First-principles data

According to r2SCAN, C40 CrSi2 in P6222 has a cell volume per atom of 11.6 Å3/atom. In experiments on CrSi2 (P6222), the volume is 12.02 Å³/atom (diffraction).
At the HSE06 level, NaSr2Si3O8(OH) in P-1 shows a B (HSE06) of 78 GPa, a HSE06 shear modulus G of 40 GPa and a HSE06 Young's modulus of 103 GPa.
According to r2SCAN+rVV10, Cu15Te8 in P3m1, trigonal has a cell volume per atom of 18.6 Å3/atom.
According to r2SCAN, keutschite (AgCu2AsS4) has a shear modulus μ of 25 GPa and a Young's modulus of elasticity of 67 GPa.
At the r2SCAN+rVV10 level, Sc4AuGa3 in P4/mmm, tetragonal shows a shear modulus μ of 39 GPa and a Young's modulus of elasticity of 102 GPa.
At the r2SCAN+U level, PbMg24Zn4Ni3O32 in I4/mmm, tetragonal (remark: the magnetic order is undecided) shows a maximum atomic magnetic moment μ_max of 1.65 μB, a μ_0M_s of 0.04 T and a ferromagnetic stabilization energy relative to the lowest competing magnetic order of -61 meV per magnetic atom.
At the r2SCAN level, rock-salt ScSe(100) shows a WF of 3.11 eV.
According to r2SCAN, the (0001) surface of Hf2ZrFe9 in R-3m has a surface energy of 2.34 J/m2.
According to r2SCAN, Y16Al15RhO48(121) in P-1, triclinic has a surface energy of 1.67 J/m2.
According to PBEsol, V2InN in P6_3/mmc, hexagonal has a calculated band gap of 0.00 eV.
According to r2SCAN+rVV10, CaBe2N2 in I4/mcm, tetragonal has a crystal density of 2.76 g/cc, a decomposition energy (negative if stable) of -93 meV/atom and an atomisation energy per atom of 5.23 eV/atom.
At the HSE06 level, orthorhombic Sb2Se3 in Pnma, orthorhombic shows a calculated lowest direct bandgap of 1.44 eV. As measured, it has a smallest direct gap of 1.22 eV.
According to r2SCAN, CaCoO3 in Cmcm has a cell volume per atom of 9.9 Å3/atom.
According to r2SCAN, Ho3GaO6 in Cmc2_1, orthorhombic has an E_f of -3.51 eV/atom.
At the r2SCAN+rVV10 level, LiHf5Te10(01-1) in P-1, triclinic shows a WF of 4.05 eV.
At the HSE06 level, CaCu6O8 in Fm-3m, cubic shows a crystal density of 4.70 g/cc and a decomposition energy (negative if stable) of 108 meV/atom.